First-principles data

Crystal & Symmetry & System & Theory & Result & observed \\
\hline
MgNbVO$_{6}$ & Cm & - & hybrid DFT (HSE06) & computed minimum direct energy gap 4.168 eV; orientationally averaged effective hole mass (harmonic average) 2.016 m_0 & - \\
Y$_{6}$WO$_{12}$ & R$\bar{3}$ & pressure: 12 GPa & DD-RSH-CAM & computed minimum direct energy gap 5.457 eV; median ħω of optical transitions 11.90 eV & - \\
Pb$_{5}$MgSe$_{3}$Te$_{3}$ & P3m1 & - & hybrid DFT (HSE06) & computed minimum direct energy gap 1.004 eV & - \\
SrPb$_{2}$SnTe$_{3}$S & Pm & -2% uniaxial strain parallel to [100] & HLE17 & computed minimum direct energy gap 1.424 eV & - \\
GeSnSSe & Pmm2 & - & CAM-B3LYP & computed minimum direct energy gap 3.242 eV & - \\
K2NiF4-type Ca2GeO4 & I4/mmm & -0.75% biaxial strain in the (001) plane & hybrid DFT (HSE06) & computed minimum direct energy gap 5.719 eV; orientationally averaged effective hole mass (harmonic average) 1.239 m_0; total energy per atom referenced to zero strain 1.246 meV per atom; average of the two in-plane principal stresses (tension taken as positive) -2.018 GPa & - \\
Rb$_{3}$NbO$_{4}$ & I$\bar{4}$2m & +1.5% equibiaxial strain in (100) & hybrid DFT (HSE06) & computed minimum direct energy gap 4.702 eV; orientationally averaged effective hole mass (harmonic average) 3.766 m_0; total energy per atom referenced to zero strain 1.127 meV per atom; average of the two in-plane principal stresses (tension taken as positive) 0.545 GPa & - \\
AlN & F-43m & at 6 GPa & LAK & computed minimum direct energy gap 5.532 eV & AlN (F-43m): smallest direct gap 5.93 eV (film, spectroscopic ellipsometry) \\
Na$_{3}$Cu$_{3}$Sb$_{2}$Se$_{2}$S$_{6}$ & P1 & - & B3LYP & computed minimum direct energy gap 1.696 eV & - \\
Bi$_{2}$SnMg & #122 & under 6 GPa & hybrid DFT (HSE06) & computed minimum direct energy gap 0.291 eV & - \\
Ag$_{3}$PS$_{4}$ (silver thiophosphate) & Pmn2$_{1}$ & -3.6% strain along the [010] axis, no transverse cell relaxation & GLLB-SC & computed minimum direct energy gap 2.558 eV & unstrained Ag3PS4 (Pmn21): optical gap 2.43 eV (at room temperature, by diffuse reflectance) \\
C$_{10}$H$_{10}$I$_{4}$N$_{2}$Pt & C2/m & - & HISS & computed minimum direct energy gap 1.728 eV & - \\
TlI-type tin monosulfide & - & (001)-plane biaxial strain: +3%, cell clamped out of plane & hybrid DFT (HSE06) & computed minimum direct energy gap 1.336 eV; total energy per atom referenced to zero strain 7.996 meV per atom; average of the two in-plane principal stresses (tension taken as positive) 1.582 GPa & unstrained SnS (orthorhombic layered Pmcn, Pnma): smallest direct gap 1.29 eV (300 K, polarised photoluminescence) \\
MgBeCd$_{2}$Te$_{4}$ & P3m1 & in the unit cell of MgBeZn$_{2}$Te$_{4}$ & AM05 & computed minimum direct energy gap 1.515 eV & - \\
BeZn$_{3}$S$_{3}$Se & Cm & - & evGW0@r2SCAN & computed minimum direct energy gap 4.069 eV & - \\
Bi2S3 & P31c & +1.6% biaxial strain in the (0001) plane, other dimensions held & MN12-SX & computed minimum direct energy gap 1.897 eV & Bi2S3 (Pnma): smallest direct gap 1.7 eV (electrodeposited film) \\